Calculated properties

When CaFe2SiP [I4mm, tetragonal] is calculated with optB88-vdW, the calculated band gap is 0.00 eV.
We ran r2SCAN meta-GGA on Ag2LaYSe4 [P2/m, monoclinic] (on the lattice of Na2LaYSe4) and found that its mean distance to the nearest neighbour is 2.964 Å and its mean distance from the Ag site to its 6 nearest neighbours is 3.033 Å.
We ran DFT (PBEsol) on NbAs2 [C2/m] and found that its volume is 17.7 Å³ per atom. As measured, it has a volume of 18.01 Å³/atom (295 K, diffraction).
When rhombohedral diantimony tritelluride (+1.6% uniaxial strain along [1-100]) is calculated with MACE-MPA-0+D3(BJ) (machine-learned potential), the volume is 31.6 Å³ per atom. In experiments on unstrained Sb2Te3 (R-3m), the volume is 31.24 Å³/atom (diffraction).